Computed values

Task: estimate the SCAN result for a neutral Ge vacancy (site 7 of 8) in Ge2 Si1 (#156) (48-site supercell, μ_Ge at the Ge-rich limit) (remark: doubtful: it includes the strain energy of another functional's geometry).
Answer: defect formation energy 2.66 eV

Task: estimate the DFT (PBEsol) result for a neutral As-on-Ga antisite (next to 2 As and 2 P) in As2 Ga3 P1 (#44) (30-atom host supercell).
Answer: mean outward shift of the defect site's first shell of neighbours 0.134 Å and largest shift of a host atom 0.200 Å

Task: estimate the DFT-LDA result for a (10-10) surface slab of Ru (roughly 12 angstroms thick).
Answer: density of states within about 0.2 eV of the Fermi level 1.140 states/eV per atom

Task: estimate the DFT (PBE) result for the (111) surface of delta-TiH2 (Fm-3m) (7.7 Å film).
Answer: surface energy 1.29 J/m²

Task: estimate the PET-MAD-S 1.6 (machine-learned potential) result for the (100) facet of O2 Si1 (#33) (12.7 Å thick film).
Answer: surface energy 2.20 J/m²
Experiment gives O2 Si1 (phase not stated) a mean surface energy of 0.307 J/m² (silica).

Q: What does rSCAN give for the (110) facet of Ba3 Sr1 (#225) (10.3 Å thick film) (remark: doubtful: it includes the strain energy of another functional's geometry)?
A: The surface energy is 0.34 J/m².

Q: What does AM05 give for Ag2 Pd1 (#71)?
A: The density of states at the Fermi level is 0.306 states/eV per atom and the mean Fermi velocity is 9.809 10⁵ m/s.

Task: estimate the DFT (PBE) result for cubic ZrP2O7 (#205).
Answer: energy of formation -2.67 eV per atom

Task: estimate the TPSS result for Al1 Ge3 Hf8 (#89) (remark: doubtful: it includes the strain energy of another functional's geometry).
Answer: energy of formation -0.62 eV per atom

Task: estimate the HSE06@PBE result for the (110) facet of Ge1 Si1 (#15) (hydrogen-terminated film, 9.9 Å thick).
Answer: electron affinity 3.16 eV

Q: What does DFT (PBEsol) give for the (110) facet of In1 P1 (6.2 Å thick film)?
A: The electron affinity is 4.67 eV.
Experimentally, the (110) surface of In1 P1 (F-43m) has an electron affinity of 4.4 eV ((110) face, derived from the photoelectric threshold).

Task: estimate the DFT (PBEsol) result for a (0001) surface slab of Al3 Cu2 (thickness ≈ 10 Å, Ta substituted for the outermost Al).
Answer: spin polarisation near the Fermi level 15.68 % and largest spin moment on one atom 0.506 μB

Task: estimate the DFT (PBE) result for the (110) facet of Se4 Sn1 Ti1 (#74) (10.4 Å thick film).
Answer: ionization potential 5.68 eV

Q: What does PBE+D3(BJ) give for Cl substituting for Se (site 2 of 3) in SnSSe (P3m1) (1 in 12)?
A: The calculated gap between filled and empty levels is 0.000 eV.

Q: What does WC give for CaGa4O7 (C2/c) (remark: doubtful: it includes the strain energy of another functional's geometry)?
A: The energy of formation is -2.10 eV per atom.

Q: What does DFT (PBEsol) give for Ge2 N8 Si3 Sn1 (#6)?
A: The shear modulus (Hill average) is 78.88 GPa and the Young's modulus (Hill average) is 205.2 GPa.

Q: What does DFT (PBE) give for a neutral N interstitial in Ag (supercell size: 27 atoms, reference: pure elements)?
A: The defect formation energy is 3.42 eV.

Q: What does DFT (PBEsol) give for O6 Pb1 Sn1 Sr1 Ti1 (#216) (remark: doubtful)?
A: The hole mass (harmonic mean over directions) is 1.228 m_e.

Task: estimate the DFT (PBEsol) result for a neutral Ti self-interstitial in Mg1 O10 P2 Ti2 (#14) (30-atom host supercell) (remark: doubtful).
Answer: net spin moment of the cell 0.486 μB and largest spin moment on one atom 0.289 μB

Task: estimate the rev-vdW-DF2 result for a freestanding sheet of Bi2 Ge1 Te4 (#166) (2 monolayers).
Answer: mean distance to the nearest neighbour 3.042 Å, height between the outermost atoms 24.89 Å and mean spacing of the layers 13.85 Å

Q: What does WC give for the (110) facet of Heusler LiPd2Ge (#225) (8.5 Å thick film)?
A: The density of states within about 0.2 eV of the Fermi level is 0.391 states/eV per atom.

Task: estimate the PET-OMat-S (machine-learned potential) result for the (10-11) facet of Co6 Ge6 Ti1 (#191) (11.4 Å thick film).
Answer: surface energy 1.47 J/m²

Q: What does r2SCAN meta-GGA give for the (100) facet of Ge1 Si1 Ti1 (#15) (8.5 Å thick film)?
A: The work function is 4.26 eV.

Q: What does PBE+D3(BJ)-ATM give for the (11-20) surface of wurtzite AlAs (P63mc) (8.0 Å film)?
A: The ionization potential is 5.50 eV.
Experiment gives AlAs (F-43m) an ionisation energy of 6 eV.